DFT results

cesium tantalate (R-3), temperature: 300 | Boltzmann equation in the hybrid HSE06 | HSE06 lattice thermal conductivity κ_lat at 300 K, averaged over x, y and z: 1.9 W/(m·K) | phonon thermal conductivity κ_ph in the direction where it is lowest, from the Boltzmann equation with HSE06 at 300 K: 0.62 W/(m·K) | ratio of largest to smallest principal lattice thermal conductivity at 300 K from the phonon Boltzmann equation at the HSE06 level: 4.08 | mean relative phonon linewidth at 300 K (BTE, HSE06): 4.18 % | wave-like tunneling fraction of κ_L at 300 K from the Boltzmann transport equation with HSE06: 13.85 %
spinel MgO4Rh2, temperature: 300, mass of: Rh, mass: 58.9 | Boltzmann equation in r2SCAN, with Rh's mass set to 58.9 | κ_l,avg (300 K, BTE, r2SCAN, mass of one element modified): 59.45 W/(m·K) | lattice thermal conductivity along the most conductive direction at 300 K (BTE, r2SCAN, atomic mass of one element changed): 59.45 W/(m·K) | lattice thermal conductivity along the least conductive direction at 300 K (BTE, r2SCAN, one element's atomic mass modified): 59.45 W/(m·K) | κ_L,max/κ_L,min at 300 K (r²SCAN, BTE, mass of one element modified): 1.00 | orientationally averaged lattice thermal conductivity κ_l at 300 K with monoisotopic elements and mass substitution on one species (Peierls–Boltzmann equation, r2SCAN): 60.21 W/(m·K) | mean relative phonon linewidth at 300 K (BTE, r2SCAN, one element's mass changed): 0.42 %
La8Ga2Ti2O19 (Pm) | DFT-HSE06 (remark: without LO-TO splitting) | highest Γ-point phonon frequency: 819 1/cm
Pd2Au2H (I4/mmm) | DFT-r2SCAN | net spin moment: 0.0 μB per atom
AgAu2Na3Se3 (P21/m) | r2SCANh | net spin moment: 0.0 μB per atom
BaMgSnBi (I4/mmm) | r2SCAN+rVV10 | bulk modulus B_0: 35 GPa
BH2NO(001) (P21/m) | r2SCAN+rVV10 | surface energy: 0.1 J/m2
AgHg2InS4 (I-42m) | TASK | calculated TASK band gap indirectness (E_dir − E_g): 0.00 eV
CsNiO2 (P-1), temperature: 300, mass of: Cs, mass: 39.0 | Boltzmann equation in r2SCAN+U, with Cs's mass set to 39 | average frequency-normalised phonon broadening at 300 K from Boltzmann transport in r2SCAN+U with a modified mass for one element: 2.30 % | off-diagonal fraction of the phonon thermal conductivity at 300 K in an r2SCAN+U BTE calculation with the mass of one atomic species changed: 22.29 % | 4ph share of the total scattering rate of heat-carrying phonons at 300 K (r2SCAN+U phonon BTE, mass substitution on one element): 8.0 % | phonon mean free path at 50% cumulative lattice thermal conductivity at 300 K (BTE, r2SCAN+U, one element's mass changed): 9.0 nm
ZnBe3Te4 (P-43m), temperature: 300 | Boltzmann equation in PET-MAD, on a structure that the potential relaxed and DFT didn't | average phonon thermal conductivity at 300 K from Boltzmann transport with an ML potential: 26.73 W/(m·K) | maximum directional lattice thermal conductivity κ_lat at T = 300 K (BTE with MLIP force constants): 26.73 W/(m·K) | smallest eigenvalue of κ_lat (ML potential, phonon BTE, T = 300 K): 26.73 W/(m·K) | highest-to-lowest directional ratio of lattice thermal conductivity κ_l at 300 K obtained by solving the BTE with a machine learning potential (MLP): 1.00 | direction-averaged LTC in the isotopically pure limit at 300 K (MLP-based phonon BTE): 29.66 W/(m·K) | phonon ⟨Γ/ω⟩ at 300 K (MLIP, BTE): 0.52 %
GeNdZn4 (P-6m2) | DFT-r2SCAN | ρ: 7.37 g/cm3 | N(E_F): 0.431 per eV per atom
Ge5Te2 (P-4m2) | rev-vdW-DF2 | atomic volume: 28 Å^3/atom
BeHfSi (P63/mmc), spin-orbit: if heavy | the Boltzmann equation for a metal (on r2SCAN's electron-phonon coupling, with PBEsol's spin-orbit correction) | ρ_ph(300 K): 20.41 μΩ cm | minimum over directions of the phonon-limited resistivity ρ at 300 K (r2SCAN, with SOC correction if any): 17.50 μΩ cm | resistivity anisotropy ρ_max/ρ_min (r2SCAN, with any spin-orbit correction): 1.27 | r2SCAN electron mean free path at 300 K, including any spin-orbit correction: 30.3 nm | Drude momentum relaxation time of electrons at 300 K in r2SCAN, with any spin-orbit coupling correction included: 58.9 fs | ρ(300 K) for 8 nm × 8 nm wire (r2SCAN, SOC-corrected where applicable): 65.2 μΩ cm
ScHO (F-43m), temperature: 300 | DFT-HSE06 | lattice contribution to the thermal conductivity at 300 K, maximum over all directions (Boltzmann transport, HSE06): 23.70 W/(m·K) | κ_L,avg (300 K, isotopically pure, BTE, HSE06): 23.71 W/(m·K) | fractional four-phonon scattering rate Γ_4/Γ_tot of heat-carrying phonons at 300 K from the HSE06 Boltzmann transport equation (BTE): 5.5 % | MFP below which phonons contribute 50% of κ_lat at 300 K (HSE06, BTE): 35.5 nm | κ_lat (a axis, 300 K, HSE06 BTE): 23.70 W/(m·K) | HSE06-BTE κ_l ∥ b at 300 K: 23.70 W/(m·K)
AlCuSeTe (P2221) | DD-r2SCANH with spin-orbit coupling | calculated E_gap: 1.6 eV
AsGe2Te (R-3m) | r2SCAN+rVV10 | net spin moment: 0.0 μB per atom
KMo3O8Sc (P63mc) | r2SCAN+U | ρ: 4.04 g/cm3 | energy above the lowest-energy combination of other phases: 258 meV atom⁻¹
BeLa3S4Te3Ti (P63) | DFT-r2SCAN | E_form: -1.8 eV per atom
AsB2O6Rb (R-3) | DFT-r2SCAN | lattice thermal conductivity along the most conductive direction at 300 K (BTE, r2SCAN): 11.95 W/(m·K)
As4GeSiZn2 (I-42m) | r2SCAN+rVV10 | atomic volume: 22 Å^3/atom
OsRuSiZr (P4/nmm), temperature: 300, bands: hse06, carriers: holes, doping: 19 | strained cells' stresses (r2SCAN) | AMSET input longitudinal modulus: 396 GPa
titanium(III) oxide (Immm) | r2SCAN+U with independent particles and r2SCAN+U's gap | spread in the absorption edge across light polarizations: 0.10 eV | ε_∞ (IPA): 5.36 | absorption coefficient at 589 nm: 1.79 per μm | theoretical maximum solar cell efficiency for a film 30 nm thick: 1.6 %; vs experiment: Ti2O3 (R-3c): electronic permittivity 27.7 (along c, IR reflectance oscillator fit)
LaOS (Cmce) | DD-r2SCANH with spin-orbit coupling | calculated E_gap: 3.0 eV; vs experiment: band gap 2.56 eV (powder, diffuse reflectance)
MgO4V2 (I41/amd) | DFT-r2SCAN | bulk modulus B_0: 177 GPa
N4ScZr4 (I4/m) | DFT-r2SCAN | atomic volume: 13 Å^3/atom
HgPtZn (I4mm) | r2SCAN+rVV10 | spin polarization P of the electric current (P < 0 for minority spin): 0.00 % | √⟨v_F²⟩: 8.77 10⁵ m/s | smallest principal plasma frequency: 6.31 eV | ρλ product: 10.5 10⁻¹⁶ Ω m² | ρλ along the best axis: 9.6 10⁻¹⁶ Ω m² | resistivity–mean free path product along the least favorable axis: 11.0 10⁻¹⁶ Ω m²
Br6H4Si4Zn3 (P-3m1) | r2SCAN+rVV10 with independent particles and HSE06's gap | spread in the absorption edge across light polarizations: 1.23 eV | ε_∞ (IPA): 4.68 | theoretical maximum solar cell efficiency for a film 500 nm thick: 1.8 % | absorption coefficient at 589 nm: 0.00 per μm
Ir2MgSb2Sc2 (I-42d) | DFT-r2SCAN | ρ: 9.27 g/cm3 | energy above the lowest-energy combination of other phases: 49 meV atom⁻¹ | E_coh per atom: 5.00 eV per atom
Al2GaMoNb4 (I4/mcm) | DFT-r2SCAN | ρ: 7.36 g/cm3 | E_coh per atom: 5.49 eV per atom | N(E_F): 0.817 per eV per atom
BaSbO3 (Fm-3m) | derived from HSE06, and from the Bethe-Salpeter equation (on r2SCAN's bands, from G0W0's gap), with any spin-orbit correction | optical gap (first bright exciton, SOC-corrected): 2.80 eV
rubidium tantalate (R3m) | DD-RSH-CAM with spin-orbit coupling | offset of the lowest direct gap above the band gap calculated with DD-RSH-CAM: 0.58 eV
Ba2PI (R-3m), element: Ba | r2SCAN+rVV10, harmonic | min ω_opt(Γ) (r2SCAN, < 0 if imaginary): 61 1/cm | highest Γ-point phonon frequency without LO-TO splitting (r2SCAN): 211 1/cm | r2SCAN minimum phonon frequency ω_min over cell-doubling modes (< 0 if imaginary): 34 1/cm | largest-magnitude imaginary frequency in the r2SCAN phonon spectrum (shown as negative, 0 if none): 0 1/cm | maximum phonon wavenumber at the r2SCAN level: 248 1/cm | average phonon frequency ⟨ω⟩ calculated with r2SCAN: 104 1/cm